Calculated properties

Calculations on WMo3Se2Te6 (P3m1) with HSE06@PBE yield a calculated band gap of 0.73 eV. Calculations on Sn₅CdS₆ (Pm, monoclinic) with DFT (LDA) (remark: doubtful: it includes the strain energy of another functional's geometry) yield a formation energy of -0.58 eV per atom. With DFT (LDA), we obtain for Co₃RuSi₄ (R3, rhombohedral) a net magnetic moment of 0.04 μB per atom. Calculations on BiSbTe₃ (Cc, monoclinic) with DFT (PBE) (remark: doubtful: the gap is so narrow that the bands may be inverted) yield a hole mass (harmonic mean over directions) of 0.567 m_e. Measurements on BiSbTe3 (R-3m) find a hole mass of 0.14 m_e (single crystal, cyclotron mass, field normal to sample surface, p-type metallic sample, Shubnikov-de Haas oscillations). Calculations on In2CS (R3m) (+1% biaxial strain in the (0001) plane) with DFT (LDA) yield an energy relative to the unstrained cell of 2.376 meV/atom and a mean in-plane stress, positive in tension of 1.857 GPa. Calculations on ordered GaTe₀.₂₅Se₀.₂₅S₀.₅ (P3m1, trigonal) with optB86b-vdW yield a mean electron effective mass of 0.13 electron masses. With MACE-MPA-0 (machine-learned potential), we obtain for CuRuTaTi (F4̄3m, cubic) (at 2 GPa) a volume of 15.0 Å³ per atom. Calculations on RuMnO4 (Pmmm) with DFT (PBEsol) yield a longest distance from Ru to its first shell of neighbours of 1.945 Å. With DFT (PBE), we obtain for NbN (P6₃mc, hexagonal) a density of 6.718 g/cm³, a mean distance to the nearest neighbour of 1.982 Å, a lattice constant a of 3.187 Å, a lattice constant c of 6.009 Å and a shortest distance from Nb to another atom of 1.982 Å. In experiments on NbN (cubic, Fm-3m), the density is 8310 kg/m³, or 8.31 g/cm³. With DFT (PBEsol), we obtain for ordered Hf₀.₄Zr₀.₆O₂ (C2/m, monoclinic) (+1.5% shear strain between [001] and [010]) an energy relative to the unstrained cell of 0.521 meV/atom and a shear stress of 1.049 GPa. Calculations on a sheet of BiSbSe3 with DFT (PBEsol) yield an electron affinity of 5.00 eV. With DFT (PBEsol), we obtain for ZnAgNaO₂ (I4mm, tetragonal) (at 7.5 GPa) a density of states within about 0.2 eV of the Fermi level of 0.109 states/eV per atom. Calculations on ordered Cs₂Na₀.₅Li₀.₅SbCl₆ (I4/mmm, tetragonal) (-1% uniaxial strain along [001]) with DFT (PBEsol) yield a lattice constant a of 10.66 Å, a lattice constant c of 10.47 Å, a density of 3.435 g/cm³, a mean distance to the nearest neighbour of 2.812 Å, a shortest distance from Cs to its first shell of neighbours of 3.736 Å and a longest distance from Cs to its first shell of neighbours of 3.773 Å. Calculations on NbW3S8 (Cmcm) with PBE+D3(BJ) yield an energy relative to the Pmm2 order of -4.293 meV/atom. Calculations on ordered W₀.₅Mo₀.₅SSe (Cm, monoclinic) (+1.6% uniaxial strain along [010], other dimensions held) with DFT (LDA) yield a calculated band gap of 0.68 eV. Experimentally, W0.5Mo0.5SSe (alloy, P63/mmc) has an optical gap of 1.74 eV (nanostructure, UV-Vis absorbance). With hybrid DFT (HSE06), we obtain for an isolated sheet of WPI (on the lattice of WPBr) (remark: doubtful: the step to a band edge, which was taken from another method's bands, may not hold here) an ionization potential of 6.26 eV.